Computed values

* tetragonal SnSb<sub>2</sub>Te<sub>4</sub> [I-4m2, No. 119], -1% uniaxial strain along [001]: DFT (PBEsol) E<sub>strained</sub> − E<sub>unstrained</sub> 0.844 meV atom⁻¹, longitudinal stress in uniaxial tension (+) or compression (−) -0.910 GPa
* tetragonal TlAlAs<sub>2</sub> [P4/mmm, No. 123], at 4.5 GPa: r2SCAN meta-GGA mean atomic volume 21 Å³ per atom
* tetragonal Pt<sub>2</sub>CoCu<sub>9</sub> [P4/mmm, No. 123]: MACE-MPA-0 (machine-learned potential) G<sub>Hill</sub> 56.45 GPa, E<sub>VRH</sub> 150.4 GPa, elastic stiffness constant C<sub>11</sub> 187.8 GPa, elastic stiffness constant C<sub>12</sub> 130.4 GPa, elastic stiffness constant C<sub>13</sub> 131.8 GPa, elastic stiffness constant C<sub>33</sub> 183.8 GPa
* trigonal MgBrI [P3m1, No. 156], +0.8% uniaxial strain along [11-20]: DFT-LDA mean atomic volume 29 Å³ per atom
* hexagonal Li<sub>7</sub>Mg [P-6m2, No. 187]: DFT (PBEsol) (remark: doubtful: the k-mesh, or the interpolation on it, may be too coarse) c lattice constant 5.031 Å, density 0.753 g/cm³, average nearest-neighbor distance 3.029 Å, shortest Li–neighbor distance in the first coordination shell 3.020 Å, distance from lithium to the furthest atom in its first coordination sphere 3.072 Å
* rhombohedral SbBN<sub>2</sub> [R3m, No. 160]: DFT (PBE) theoretical energy gap 0.0 eV
* HfPtS4 [P2/m], +1.6% biaxial strain in the (001) plane, other dimensions held: DFT (PBEsol) (remark: doubtful: the k-points may have missed a band edge, or a crossing of bands) conduction-band effective mass 0.44 m_0
* tetragonal ZnSn<sub>3</sub>O<sub>4</sub> [P4mm, No. 99]: DFT-LDA conduction-band effective mass 0.49 m_0
* tetragonal YScN<sub>2</sub> [P4/mmm, No. 123], +3.6% shear strain between [001] and [110]: WC E<sub>strained</sub> − E<sub>unstrained</sub> 7.415 meV atom⁻¹, τ<sub>shear</sub> 5.131 GPa
* rhombohedral ZrTa<sub>4</sub>C<sub>5</sub> [R-3m, No. 166], -3% biaxial strain in the (0001) plane: DFT (PBE) a 3.099 Å, c lattice constant 40.02 Å, density 13.10 g/cm³, average nearest-neighbor distance 2.219 Å, shortest Zr–neighbor distance in the first coordination shell 2.299 Å, distance from zirconium to the furthest atom in its first coordination sphere 2.299 Å
* Fe<sub>2</sub>SbPSe<sub>6</sub>, freestanding sheet, +1.5% biaxial strain in its plane: SevenNet-l3i5 (machine-learned potential) E<sub>strained</sub> − E<sub>unstrained</sub> 2.040 meV atom⁻¹, average in-plane stress σ<sub>2D</sub> (+ tensile, − compressive) 0.641 N/m
* cubic Ni<sub>4</sub>SnBi<sub>12</sub> [Im-3, No. 204]: DFT (PBE) highest spin moment of any atom 0.000 μB
* orthorhombic Na<sub>9</sub>Sn<sub>4</sub> [Cmcm, No. 63]: DFT (PBE) electronic DOS in a window of about ±0.4 eV centered on the Fermi energy 0.284 states/eV per atom
* Ge2NF [Pmn21]: HSE06@PBE theoretical energy gap 1.1 eV
* CaHBr [P4/nmm]: revPBE+D3(BJ) (remark: doubtful: it relaxed to a cell whose proportions differ from the given one's by over 8%) mean atomic volume 18 Å³ per atom; vs expt.: volume = 19.62 Å³/atom (diffraction)
* cubic AgBr [Fm-3m, No. 225], on the lattice of AgCl: DFT (PBEsol) average nearest-neighbor distance 2.722 Å, ⟨d<sub>NN</sub>⟩ (Br site, 6-fold coordination) 2.722 Å